Simulation summary

We ran AM05 on LiI in Fm-3m (remark: without LO-TO splitting) and found that its top zone-centre optical mode is 134 1/cm. In the lab, LiI (Fm-3m) shows a highest zone-centre phonon of 144 cm⁻¹ (film, far-infrared transmission).